O on the N site in layered hexagonal aluminum nitride (1 of 24 replaced) was studied in SCAN, where its computed widest gap near the Fermi level equals 3.767 eV and its computed gap between filled and empty levels equals 0.000 eV. In experiments on undoped AlN (wurtzite, P63mc), the band gap is 6.2 eV (298 K).
Within PBE+D3(BJ), a sheet of SnGeSe4 [P2/m] (3 layers) (remark: doubtful) is found to have a work function of 5.67 eV.
rhombohedral CHfNNb [#160] (ε_biaxial = +1.5%, strain plane (0001)) was studied in GGA-PBEsol, where its density of states within about 0.4 eV of the Fermi level equals 0.328 states/eV per atom.
Within GGA-PBEsol, the (100) o-hafnium oxide surface [#29] (10.4 Å slab) is found to have a computed band gap of 4.12 eV. In experiments on bulk HfO2 (phase not stated), the band gap is 5.78 eV.
monoclinic AlGaIn2N6Sc2 [#5] was studied in GGA-PBE (remark: doubtful: it includes the strain energy of another functional's geometry), where its formation energy equals -0.62 eV per atom.
the (11-20) rhombohedral silver indium telluride surface [#160] (9.2 Å slab) was studied in GGA-PBEsol, where its electron affinity equals 4.37 eV.
Within GGA-PBEsol, Sr on the La site in rhombohedral AlLaO6ScY [#146] (1 of 4 replaced) (remark: doubtful: it includes the strain energy of another functional's geometry) is found to have a substitution energy of 3.41 eV.
rhombohedral scandium aluminate [#161] was studied in rigid-ion Morse (force field), where its elastic constant C44 equals 95.66 GPa, its Poisson's ratio (Hill average) equals 0.285, its longitudinal speed of sound in a polycrystal equals 9.434 km/s, its transverse speed of sound in a polycrystal equals 5.174 km/s and its elastic Debye temperature equals 796.1 K. In the lab, ScAlO3 (perovskite, Pnma) shows a longitudinal speed of sound of 10.08 km/s (isotropic aggregate value) and a transverse speed of sound of 5.72 km/s (isotropic aggregate).
Within r2SCAN meta-GGA, HfScN2 [P4/mmm] is found to have a density of states within about 0.4 eV of the Fermi level of 0.199 states/eV per atom, a highest zone-centre vibration of the computed cell of 518.5 cm⁻¹ and an energy of mixing from HfN and ScN in the Fm-3m structure of -87.04 meV/atom.
Within PET-OMat-S (machine-learned potential), the (010) surface of KYAl8 [C2/m] (6.4 Å film) is found to have a surface energy of 0.74 J/m².
Within r2SCAN meta-GGA, Cd substituting for In in InAu2Bi [P-6m2] (1 in 8) is found to have a lattice constant a of 4.445 Å, a lattice constant c of 5.626 Å, a mean distance from the doped site to its 6 nearest neighbours of 2.919 Å and a change in volume per atom of -0.280 %.
The (10-10) surface of RuNi [R-3m] (5.3 Å film) was studied in PW91, where its density of states within about 0.2 eV of the Fermi level equals 1.995 states/eV per atom.
rhombohedral nickel disilicide [#166] (ε_biaxial = -2%, strain plane (111)) was studied in DFT-LDA (remark: doubtful), where its density of states within about 0.4 eV of the Fermi level equals 0.283 states/eV per atom.
Within r2SCAN meta-GGA, TaNbAsP [Imm2] is found to have a density of states within about 0.4 eV of the Fermi level of 0.201 states/eV per atom.
LiMgAg2 [P4/mmm] was studied in GGA-PBE, where its density equals 5.869 g/cm³, its mean distance to the nearest neighbour equals 2.835 Å, its mean distance from Mg to its 8 nearest neighbours equals 2.835 Å and its mean distance from Li to its 8 nearest neighbours equals 2.835 Å.
A neutral Sn-site vacancy in rhombohedral Si3Sn [#160] (silicon-rich, 28 atoms/cell) was studied in DFT-LDA (remark: doubtful: it includes the strain energy of another functional's geometry), where its formation energy equals 3.84 eV.
S substituting for Br in Ag2BrI [R3m] (1 in 7) was studied in GGA-PBEsol, where its lattice constant a equals 4.422 Å, its lattice constant c equals 21.63 Å, its mean distance from the doped site to its 4 nearest neighbours equals 2.387 Å and its change in volume per atom equals -2.210 %.
Substitutional N in cubic diamond (carbon) (6.25% N doping) was studied in GGA-PBEsol, where its lattice constant a equals 3.568 Å, its mean distance from the doped site to its 4 nearest neighbours equals 1.603 Å and its change in volume per atom equals 1.162 %.
tetragonal C2GeSi3 [#119] was studied in MACE-MPA-0 (machine-learned potential), where its shear modulus (Hill average) equals 65.55 GPa, its Young's modulus (Hill average) equals 170.7 GPa, its elastic constant C11 equals 243.8 GPa, its elastic constant C12 equals 69.60 GPa, its elastic constant C13 equals 111.0 GPa and its elastic constant C33 equals 226.1 GPa.
Within r2SCAN meta-GGA, Bi on the Zr site in hexagonal zirconium nitride [#194] (1 of 18 replaced) is found to have a lattice constant a of 3.208 Å, a lattice constant c of 5.522 Å, a mean distance from the doped site to its 6 nearest neighbours of 2.485 Å and a change in volume per atom of 1.976 %.
Within DFT-LDA, tetragonal Al2AsP [#115] is found to have a computed band gap of 1.12 eV.
the (001) orthorhombic C3Nb2Ta surface [#71] (19.0 Å slab) was studied in GGA-PBE, where its work function equals 3.85 eV.
the (010) orthorhombic AlAs2Ga2P surface [#44] (8.0 Å slab) was studied in GGA-PBE, where its mean distance to the nearest neighbour equals 2.414 Å, its distance between the film's outermost nuclei equals 6.567 Å and its shortest distance between two atoms equals 2.356 Å.
A freestanding sheet of niobium diselenide (in-plane strain εxx = εyy = -0.75%) was studied in r2SCAN meta-GGA (remark: doubtful), where its density of states within about 0.4 eV of the Fermi level equals 0.690 states/eV per atom.
trigonal InP6Sc2Y3 [#156] was studied in r2SCAN meta-GGA, where its density of states within about 0.4 eV of the Fermi level equals 0.114 states/eV per atom.
the (110) tetragonal MgPb2SeTe2 surface [#107] (6.3 Å slab) was studied in GGA-PBE, where its ionization potential equals 4.59 eV.
A (001) film of Pd (about 14 Å thick, with Cu for the outermost Pd) was studied in GGA-PBE (remark: doubtful), where its density of states within about 0.2 eV of the Fermi level equals 1.357 states/eV per atom and its largest spin moment on one atom equals 0.357 μB.
Within GGA-PBE, neutral interstitial Ca in rock-salt calcium telluride [#225] (calculated in a cell of 32 atoms) is found to have a computed widest gap near the Fermi level of 1.693 eV and a computed gap between filled and empty levels of 0.000 eV. In the lab, undoped CaTe (Fm-3m) shows an optical gap of 4.1 eV.
Within GGA-PBE, the (010) monoclinic CdMgO3Zn surface [#8] (10.0 Å slab) is found to have an electron affinity of 4.34 eV.
Within GGA-PBEsol, the (010) surface plane of alumotantite (aluminum tantalate) (5.6 Å slab) is found to have a surface energy of 0.96 J/m².
trigonal Al3InN6Sc2 [#157] was studied in GGA-PBEsol, where its lattice constant a equals 5.685 Å and its lattice constant c equals 5.354 Å.
rhombohedral CoO2Pt [#166] was studied in PBE+U (remark: doubtful), where its density of states within about 0.2 eV of the Fermi level equals 0.139 states/eV per atom.